| Crystal | Symmetry | Theory | Result | measured |
|---|---|---|---|---|
| Rb$_2$BaNb$_2$O$_7$ | #139 | HSE06 hybrid DFT | theoretical minimum vertical gap between the valence and conduction bands 3.26 eV | - |
| Sn$_5$V$_3$O$_{12}$F | #176 | HSE06 hybrid DFT | theoretical minimum vertical gap between the valence and conduction bands 3.31 eV | - |
| NaScP2S6 | Fdd2 | HSE06 hybrid DFT | theoretical minimum vertical gap between the valence and conduction bands 3.81 eV | - |
| SnSb$_4$Te$_7$ | #164 | HSE06 hybrid DFT | theoretical minimum vertical gap between the valence and conduction bands 0.26 eV; theoretical E$_g$ (with SOC) 0.14 eV | - |
| AgAl3As2Te2 | Cmm2 | HSE06 hybrid DFT | theoretical minimum vertical gap between the valence and conduction bands 1.57 eV | - |
| CuPtAsS$_2$ | #36 | r2SCANh | theoretical minimum vertical gap between the valence and conduction bands 1.03 eV; ρ$_{calc}$ 7.60 g/cm^3; energy above the convex hull of competing phases -47 meV/atom | CuPtAsS2 (daomanite, Ama2): density 7.57 g/cm³ |
| chrysoberyl (beryllium aluminate) | - | HSE06 hybrid DFT | theoretical minimum vertical gap between the valence and conduction bands 8.38 eV | band gap 9.0 eV (single crystal, 300 K, estimate from VUV reflection and luminescence excitation spectra) |
| wurtzite aluminum nitride | - | HSE06 hybrid DFT | theoretical minimum vertical gap between the valence and conduction bands 5.62 eV; ρ$_{calc}$ 3.28 g/cm^3; energy above the convex hull of competing phases -1506 meV/atom | band gap 6.0 eV (wurtzite, 300 K), density 3.3 g/cm³ (ceramic, AlN > 97%) |